Calculated properties

## Cr₇Ag₆O₁₄ (R3̄, No. 148)
PBE+U results
largest local magnetic moment (spin contribution): 2.970 Bohr magnetons

## CuScPCl (R3m, No. 160), at the lattice parameters of CuScAsCl
DFT-LDA results
Fermi velocity averaged over the Fermi surface: 1.898 10⁵ m/s
largest local magnetic moment (spin contribution): 0.000 Bohr magnetons

## L12 MnPt3 (Pm-3m)
GGA-PBE results
average volume per atom: 15.1 A^3/atom
expt.: volume = 14.83 Å³/atom (diffraction)

## SbScSeTe₂, atomically thin sheet
DFT-LDA results
remark: doubtful
ionisation energy: 4.42 eV

## RbMgF3 (Pm-3m), on the lattice of CsMgF3
GGA-PBE results
computed energy gap: 6.29 eV

## ordered Ge₀.₆₂₅Si₀.₃₇₅ (P3m1, No. 156)
r²SCAN results
average volume per atom: 21.7 A^3/atom

## ordered Sn₀.₅Si₀.₅C (P4̄m2, No. 115), -0.5% equibiaxial strain in (100)
GGA-PBEsol results
frequency of the lowest Γ-point optical mode (negative values denote imaginary frequencies): 230.7 1/cm
relative permittivity εr (electronic contribution, averaged over directions): 8.466
zero-frequency electronic refractive index (directional average): 2.910

## Sc₃B₅N₈ (P3m1, No. 156)
PBE+D3(BJ) results
ΔEf: -0.45 eV atom⁻¹

## AgPbSn (Fmmm, No. 69)
GGA-PBE results
electronic DOS in a window of about ±0.2 eV centered on the Fermi energy: 0.403 states/eV per atom

## AgBiF₄ (Cmmm, No. 65)
SevenNet-l3i5 (machine-learned potential) results
frequency of the lowest Γ-point optical mode (negative values denote imaginary frequencies): 47.33 1/cm

## KScO₂ (R3̄m, No. 166)
GW (G0W0 from PBE) results
computed energy gap: 5.84 eV

## Y3Sc2InN6 (Pm)
GGA-PBEsol results
unit-cell parameter a: 5.763 Å
b lattice parameter: 3.329 Å
lattice parameter c: 8.138 Å
ρ: 5.908 g/cm³
average nearest-neighbor distance ⟨dNN⟩: 2.290 Å
angle β between the conventional lattice vectors a and c: 90.65 degrees

## SnSi4C2Ge3 (Cm)
WC results
remark: doubtful: it includes the strain energy of another functional's geometry
ΔEf: 0.26 eV atom⁻¹

## ordered Ge₀.₁Si₀.₉ (R3m, No. 160)
GGA-PBE results
hole conductivity effective mass (directional harmonic mean): 0.208 m0

## Mg₂SnGeO₆ (R3, No. 146)
rigid-ion Morse (force field) results
bulk modulus B0: 203 GPa

## VCoSi₄ (R3̄m, No. 166)
GGA-PBEsol results
computed energy gap: 0.00 eV